First-principles data

PBEsol run on calcite-type gallium borate, Cd(Ga), 1/8 substitution finished: lattice parameter a = 4.629 Å, cell parameter along the c axis = 14.47 Å, mean distance between the dopant and its 6 nearest neighbours = 2.205 Å, relative change in mean atomic volume = 3.856 %
PBEsol run on Al2 As3 Ga2 Sb1 (space group Fmm2), Cd(Al), 1/8 substitution finished: lattice parameter a = 8.169 Å, b = 8.228 Å, cell parameter along the c axis = 11.65 Å, mean distance between the dopant and its 4 nearest neighbours = 2.623 Å, relative change in mean atomic volume = 0.925 %
PBEsol run on N3 Ti2 Zr1 (space group P2/m) finished: lattice parameter a = 5.316 Å, b = 3.070 Å, cell parameter along the c axis = 7.514 Å, D_calc = 6.201 g/cm^3, ⟨d_NN⟩ = 2.142 Å, conventional unit-cell parameter β = 90.13 deg
PBEsol run on Ge1 Si1 Ti1 Zr1 (space group Pm), Al(Si) (next to 2 Ge, 4 Ti and 3 Zr), 12.5% Al doping finished: lattice parameter a = 5.215 Å, b = 3.734 Å, cell parameter along the c axis = 13.62 Å, mean distance between the dopant and its 9 nearest neighbours = 2.715 Å, relative change in mean atomic volume = 0.658 %
PBEsol run on Al1 B3 Ga1 N5 (space group R3m) finished: lattice parameter a = 2.800 Å, cell parameter along the c axis = 34.57 Å
r2SCAN run on In1 O3 Sc1 (space group R32) finished: lattice parameter a = 5.423 Å, cell parameter along the c axis = 14.53 Å, D_calc = 5.594 g/cm^3, ⟨d_NN⟩ = 2.103 Å, mean bond length at the In site for 6-fold coordination = 2.198 Å
PBEsol run on NaAuTe (space group P63/mmc) finished: lattice parameter a = 4.631 Å, cell parameter along the c axis = 8.403 Å [lab value: a = 4.567, c = 8.483 Å (diffraction)]
r2SCAN run on HfZrC2 (space group R-3m) finished: lattice parameter a = 3.306 Å, cell parameter along the c axis = 16.20 Å
LDA run on Sn6S3SeTe2 (space group P-1) finished: lattice parameter a = 4.180 Å, b = 7.158 Å, cell parameter along the c axis = 11.05 Å
PBEsol run on parascandolaite (potassium magnesium fluoride), Bi(Mg), 12.5% Bi doping finished: lattice parameter a = 4.112 Å, mean distance between the dopant and its 6 nearest neighbours = 2.271 Å, relative change in mean atomic volume = 9.841 %
r2SCAN run on AuAg12In3 (space group Pmmm), Cd substituting for Ag (site 5 of 5), 4.17% Cd finished: lattice parameter a = 4.170 Å, b = 5.899 Å, cell parameter along the c axis = 11.85 Å, mean distance between the dopant and its 12 nearest neighbours = 2.965 Å, relative change in mean atomic volume = 0.477 %
PBE run on AgGaSn2O6 (space group R3) finished: lattice parameter a = 5.485 Å, cell parameter along the c axis = 14.23 Å
PBE run on rock salt hafnium nitride, W(Hf), 6.25% W doping finished: lattice parameter a = 4.522 Å, mean distance between the dopant and its 6 nearest neighbours = 2.284 Å, relative change in mean atomic volume = -0.805 %
PBE run on Ta2MoCN2 (space group Amm2) finished: lattice parameter a = 2.902 Å, b = 9.173 Å, cell parameter along the c axis = 5.184 Å, D_calc = 11.98 g/cm^3, ⟨d_NN⟩ = 2.069 Å, mean bond length at the C site for 5-fold coordination = 2.150 Å
PBE+D3(BJ) run on Mo1 Nb1 S4 (space group P-6m2), In(Nb), 1/4 substitution finished: lattice parameter a = 3.253 Å, cell parameter along the c axis = 12.02 Å, mean distance between the dopant and its 6 nearest neighbours = 2.577 Å, relative change in mean atomic volume = 2.172 %
r2SCAN run on alpha-Bi2Pd finished: lattice parameter a = 12.87 Å, b = 4.306 Å, cell parameter along the c axis = 5.711 Å, conventional unit-cell parameter β = 103.2 deg [lab value: a = 12.74, b = 4.25, c = 5.665 Å (X-ray diffraction, on the paper's own axes)]